DFT results

compound	space group	case	lab value	method	remark	result
Ba2YInSe5	Cmc21	-1% biaxial strain in the (001) plane	-	DFT (PBEsol)	-	mean electron mass 0.20 electron masses
ordered SnS₀.₆Se₁.₄	Cm, monoclinic	+2.4% isotropic strain within the (010) plane	-	PET-OMat-S+D3(BJ) (machine-learned potential)	-	energy relative to the unstrained cell 6.345 meV/atom; mean in-plane stress, positive in tension 1.648 GPa
InGaS2	P-3m1	-0.75% biaxial strain in the (0001) plane	-	PBE+D3(BJ)	-	strain normal to the (0001) plane 0.452 %
Pb2SeTe	P-4m2	-	PbSe0.5Te0.5 (alloy, Fm-3m): band gap 0.3 eV (300 K, optical gap)	hybrid DFT (HSE06)	-	calculated smallest direct gap 1.295 eV
hcp rhodium	P6₃/mmc, hexagonal	pressurized to 1.5 GPa	-	GFN1-xTB (tight binding)	without LO-TO splitting	top optical phonon 185 cm⁻¹
BaPbGe₂O₆	P4/mmm, tetragonal	-	-	DFT (PBEsol)	-	energy of formation -1.8 eV per atom
GeBiSbSe₄	I4̄m2, tetragonal	-	-	PW91	doubtful: it includes the strain energy of another functional's geometry	energy of formation -0.2 eV per atom
aluminum antimonide (AlSb)	Pmmn, orthorhombic	ε_biax = +1.6% in the (100) plane, all other strains zero	unstrained AlSb (F-43m): band gap 1.6 eV (300 K)	WC	-	calculated band gap 0.0 eV